Ba2O9SrTi3 [#25], ε_[010] = -1%, uniaxial by PBE0 -> calculated minimum direct band gap 4.610 eV
HfSe2, nanosheet, biaxially strained in plane by +2% by PBE+SOC -> calculated minimum direct band gap 1.235 eV
GeTe, nanosheet by DFT-PBEsol -> calculated minimum direct band gap 0.770 eV
LaNdO3 [#156], under biaxial strain of -1% in the (0001) plane by DFT-PBE -> maximum site-projected spin moment 2.797 μ_B, E_strained − E_unstrained 2.527 meV per atom, average in-plane normal stress (+ tensile, − compressive) -2.374 GPa
Hf3N4O6Zr3 [#8], ε_[010] = +3%, uniaxial by DFT (r2SCAN) -> unit-cell parameter a 10.37 angstrom, lattice parameter b 4.167 angstrom, lattice parameter c 10.52 angstrom, ρ_calc 7.022 g/cm³, mean NN distance 2.082 angstrom, shortest Hf–neighbor distance in the first coordination shell 1.978 angstrom
Ba2O6SnTi [#25], under biaxial strain of +0.5% in the (010) plane by DFT-PBEsol -> E_strained − E_unstrained 0.453 meV per atom, average in-plane normal stress (+ tensile, − compressive) 1.320 GPa
CdSSeZn [#156] by HSE06@PBE -> calculated band gap 1.5 eV; vs measured: Cd0.5Zn0.5S0.5Se0.5 (wurtzite, P63mc): band gap 2.43 eV (film, 300 K, optical transmission)
AlBN2 [R3m] by DFT (LDA) -> ρ_calc 3.396 g/cm³, mean NN distance 1.632 angstrom, unit-cell parameter a 2.828 angstrom, lattice parameter c 13.94 angstrom, average first-shell bond length around the N site 1.705 angstrom
O4SnTi [#65] by rigid-ion Morse (force field) -> lowest q = 0 optical phonon frequency ν_opt (minus sign if imaginary) 196.3 cm^-1
CaF2-type CoSi2 by DFT-PBE (remark: without LO-TO splitting) -> top zone-centre optical mode 337 cm^-1
Ag2Cs2Te4Ti [#132] by DFT (LDA) -> V/N 33 A^3/atom
Ti3NbSi2Ge2 [Pmmm], at 16 GPa by DFT-PBEsol -> V/N 14 A^3/atom
L10 PdZn [#123], ε_[001] = -0.8%, uniaxial by DFT-PBEsol -> V/N 14 A^3/atom; vs measured: unstrained PdZn (P4/mmm): volume 14.06 Å³/atom (diffraction)
CsVBr3 [P63/mmc], +3% biaxial strain in the (10-10) plane by DFT (r2SCAN) (remark: not the ground state) -> V/N 34 A^3/atom; vs measured: unstrained CsVBr3 (P63/mmc): volume 31.36 Å³/atom (diffraction)
Ba2NbO6Ru [#123] by hybrid DFT (HSE06) -> calculated band gap 0.0 eV
monoclinic HfO2 [P21/c] by optB88-vdW -> relative energy vs. the Pca21 polymorph -12.62 meV per atom
LaO3Sc [#156], at 1.5 GPa by DFT (r2SCAN) -> hole eff. mass (directional harmonic avg.) 2.020 m₀
Ce2O8SiSn [#119], under biaxial strain of -2% in the (110) plane by SevenNet-0 (machine-learned potential) (remark: without LO-TO splitting) -> top zone-centre optical mode 840 cm^-1
rhombohedral BiFeO3 [R3c], at 8 GPa by DFT (r2SCAN) -> V/N 12 A^3/atom; vs measured: BiFeO3 (R3c) at ambient pressure: volume 12.36 Å³/atom (296 K, diffraction)
AlGa2N3 [#44], ε_[010] = +1%, uniaxial by DFT-PBEsol (remark: without LO-TO splitting) -> top zone-centre optical mode 690 cm^-1
Sn3Ge5S4Se4, sheet, +3% biaxial strain in its plane by DFT (LDA) (remark: doubtful) -> conduction band minimum below the vacuum level 4.1 eV
GaO3Y [#156] by DFT-PBEsol -> bulk modulus B0 98 GPa
HfZr [#187] by DFT-PBEsol -> bulk modulus B0 107 GPa
Cl6Mg2Zn [#12], under biaxial strain of -1% in the (100) plane by SevenNet-0+D3(BJ) (machine-learned potential) -> E_strained − E_unstrained 0.691 meV per atom, average in-plane normal stress (+ tensile, − compressive) -0.517 GPa
Hf2S8TiZr [#111], at 10 GPa by DFT (LDA) -> calculated minimum direct band gap 0.416 eV
ZnTiWO6 [Cm], +1% uniaxial strain along [100] by PET-OMat-S+D3(BJ) (machine-learned potential) -> E_strained − E_unstrained 0.551 meV per atom, uniaxial tensile stress (negative in compression) 1.466 GPa
InGa4P3As2 [R3m], -2% biaxial strain in the (10-10) plane by MACE-MPA-0+D3(BJ) (machine-learned potential) -> E_strained − E_unstrained 7.993 meV per atom, average in-plane normal stress (+ tensile, − compressive) -2.894 GPa
B2 RuAl [Pm-3m] by DFT-PBE (remark: doubtful: it includes the strain energy of another functional's geometry) -> relative energy vs. the P213 polymorph -168.0 meV per atom
W3Mo3Co7 [R3m] by DFT-PBEsol -> V/N 12 A^3/atom
O3PbRu [#221] by HSEsol -> calculated band gap 0.0 eV
GeSb2Se4, nanosheet by DFT (r2SCAN) (remark: doubtful) -> conduction band minimum below the vacuum level 4.7 eV
As4Ga5Sb [#44], +1.5% (010) biaxial strain, out-of-plane dimension fixed by CHGNet 0.3.0 (machine-learned potential) -> E_strained − E_unstrained 2.841 meV per atom, average in-plane normal stress (+ tensile, − compressive) 1.204 GPa